Computed values

- Al3PAs2 (Imm2, No. 44), +1% uniaxial strain parallel to [100]: GW (G0W0 from PBE) computed minimum direct band gap 2.341 eV
- MnCoNi6 (C2/m, No. 12), (001) plane strained biaxially by +1%: LDA computed energy gap 0.0 eV
- wurtzite GaP (P63mc), -2% biaxial strain in the (10-10) plane: CHGNet 0.3.0 (machine-learned potential) (remark: without LO-TO splitting) highest optical phonon frequency at Γ 226 cm^-1; vs expt.: unstrained GaP (zinc blende, F-43m): highest zone-centre phonon = 367 cm⁻¹ (Raman spectroscopy)
- Ba2Sb (I4/mmm, No. 139), strained +5.4% in shear between [110] and [001]: r2SCAN+rVV10 density of states within about 0.2 eV of the Fermi energy 0.465 states/eV per atom
- RuNi2Si6 (P-3m1, No. 164): MACE-MPA-0 (machine-learned potential) VRH shear modulus G 30.88 GPa, Young's modulus (Voigt–Reuss–Hill average) 86.90 GPa, single-crystal elastic constant C11 184.9 GPa, single-crystal elastic constant C12 133.7 GPa, single-crystal elastic constant C13 134.3 GPa, single-crystal elastic constant C33 245.2 GPa
- NbWS4, ultrathin sheet: PBEsol E_f -1.0 eV/atom
- Ba2MnHgS4 (P4/mmm, No. 123): PBE incompressibility 23 GPa
- WAs (I41md, No. 109): MACE-MPA-0 (machine-learned potential) single-crystal elastic constant C44 77.37 GPa
- AgInTe2 (R-3m): PET-MAD-S 1.6 (machine-learned potential) ΘD (elastic) 193.3 K; vs expt.: AgInTe2 (I-42d): Debye temperature = 156 K (calorimetric, low-temperature heat capacity)
- CuFeSeTe (R3m, No. 160): PBE (remark: doubtful: it includes the strain energy of another functional's geometry) E_f 0.2 eV/atom
- PbSn4S5 (I4/mmm, No. 139), -2% uniaxial strain parallel to [110]: PBEsol lattice parameter a 4.044 Å, unit-cell parameter c 28.93 Å, ρ 5.915 g/cm3, mean nearest-neighbour distance 2.827 Å, min. S–1NN distance 2.825 Å, longest S bond length in the first coordination shell 2.967 Å; vs expt.: unstrained PbSn4S5 (montesite): density = 5.66 g/cm³ (natural, massive; species status uncertain)
- Na2TaSbO6 (Fm-3m), at 12 GPa: HSEsol computed minimum direct band gap 5.495 eV
- InB3N4 (Imm2): PBE+D3(BJ) V/N 11 Å^3/atom
- chalcopyrite cadmium germanium arsenide, (001) plane strained biaxially by +1.5%: LDA frequency of the lowest Γ-point optical mode (negative values denote imaginary frequencies) 45.00 cm^-1
- Sr2RuSnO6 (C2/m, No. 12): PBEsol computed energy gap 0.0 eV
- PbGePBr (Pmn21, No. 31), (010) plane strained biaxially by +1%: rev-vdW-DF2 V/N 26 Å^3/atom